r2SCAN+D3(BJ) run on 3R-MoSSe (space group R3m), +1.5% biaxial strain in the (0001) plane finished: relative change in the (0001) interplanar spacing = -0.855 %
GGA-PBEsol run on silica (space group P2_1/c), -2.4% biaxial strain in the (001) plane, other dimensions held finished: calculated direct gap Eg,dir = 5.672 eV; vs measured: unstrained SiO2 (P42/mnm): optical gap 8.75 eV (single crystal, 290 K, optical absorption threshold)
PET-OMAD-S (machine-learned potential) run on AlCa2Si (space group Cmcm) finished: minimum optical phonon frequency ω_min at the Γ point (imaginary modes negative) = 107.8 cm-1
GGA-PBEsol run on MgCdO2 (magnesium cadmium oxide) (space group Pmmn) finished: bulk modulus K = 149 GPa
r²SCAN run on CSi6Sn3 (space group Imm2), at 2 GPa finished: minimum optical phonon frequency ω_min at the Γ point (imaginary modes negative) = 57.35 cm-1
GGA-PBEsol run on Ba3CaMg2 (space group P4/mmm) finished: bulk resistivity at room temperature = 60 μΩ·cm
r2SCAN+D3(BJ) run on Ta2SnVS8 (space group Pmm2) finished: minimum optical phonon frequency ω_min at the Γ point (imaginary modes negative) = 17.58 cm-1
rMS-RPBEl run on Be5CdTe6 (beryllium cadmium telluride) (space group P31m) finished: volume per atom = 25 Å^3/atom
GW (G0W0@r2SCAN) run on scandium(III) sulfide (space group Pbcn) finished: calculated direct gap Eg,dir = 2.902 eV; vs measured: Sc2S3 (Fddd): band gap 2.8 eV
GGA-PBEsol run on MgZn2O3 (magnesium zinc oxide) (space group P3m1), +1.5% biaxial strain in the (0001) plane (remark: without LO-TO splitting) finished: highest-frequency Γ mode without LO–TO splitting = 570 cm-1
GGA-PBEsol run on MgY2Zn (space group P4/mmm) finished: bulk modulus K = 51 GPa
r²SCAN run on TiIrCoAl intermetallic (space group F-43m) finished: minimum optical phonon frequency ω_min at the Γ point (imaginary modes negative) = 193.1 cm-1
SevenNet-l3i5 (machine-learned potential) run on TiTa2Cr intermetallic (space group P4/mmm) (remark: without LO-TO splitting) finished: highest-frequency Γ mode without LO–TO splitting = 212 cm-1
r2SCAN+D3(BJ) run on At2Hg (space group P4_2/nmc) finished: harmonic mean of the directional hole effective masses = 0.265 m_e
WC run on Ca2PdAu intermetallic (space group Fm-3m) finished: mean density of states in a window of roughly ±0.2 eV centred on EF = 0.465 states/eV per atom, mean magnitude of the group velocity on the Fermi surface = 6.878 10⁵ m/s
PET-OMat-S (machine-learned potential) run on L1₂-ordered AgPt3, +0.8% uniaxial strain along [001] finished: minimum optical phonon frequency ω_min at the Γ point (imaginary modes negative) = 108.7 cm-1
LDA run on MnFeAl intermetallic (space group P4/nmm) finished: net magnetic moment μ = 0.3 Bohr magnetons per atom
GFN1-xTB (tight binding) run on CGe3Si2 (space group I-4m2) finished: bulk modulus K = 95 GPa
r²SCAN run on ScAuS2 (scandium gold sulfide) (space group R3m) finished: density ρ = 6.178 g cm⁻³, avg. NN distance rNN = 2.457 Å, unit-cell parameter a = 3.737 Å, c = 20.41 Å, mean distance d_avg of the 4 nearest atoms from the Au site = 2.607 Å
rVV10 run on Mo3S2Se6Sn (space group P3m1) finished: calculated energy band gap = 0.0 eV
AM05 run on YZrSn4 intermetallic (space group F-43m) finished: enthalpy of formation = 0.0 eV per atom
AM05 run on As4Ga2MgSi (space group I-42m) finished: volume per atom = 23 Å^3/atom
GGA-PBEsol run on SrLiO2 (space group P4/mmm) (remark: without LO-TO splitting) finished: highest-frequency Γ mode without LO–TO splitting = 531 cm-1
PET-MAD-S 1.6 (machine-learned potential) run on AsB2Sb (space group R3m), +0.8% biaxial strain in the (0001) plane finished: volume per atom = 16 Å^3/atom
HSE06 run on Ba3NiO4 (barium nickel oxide) (space group I4/mmm) finished: volume per atom = 17 Å^3/atom
N12 run on PtAgZn2 (space group Fm-3m) finished: bulk modulus K = 141 GPa
vdW-DF-cx run on Zn4Pt2GaSi (zinc platinum gallium silicide) (space group P-6m2) finished: calculated energy band gap = 0.0 eV
r2SCAN+SOC run on TaVSn intermetallic (space group Imma) finished: mean density of states in a window of roughly ±0.2 eV centred on EF = 0.646 states/eV per atom
HISS run on Ir2SnGeSe8 (space group P-1) finished: calculated energy band gap = 0.0 eV
LDA run on Mg4PtAu3Sb4 (magnesium platinum gold antimonide) (space group P-43m) finished: volume per atom = 21 Å^3/atom
GGA-PBEsol run on GeHgLi2S2Te2 (space group Fmm2) finished: volume per atom = 25 Å^3/atom
GGA-PBEsol run on K2HgSiSe4 (space group I-42m) finished: Debye temperature derived from elastic moduli = 169.6 K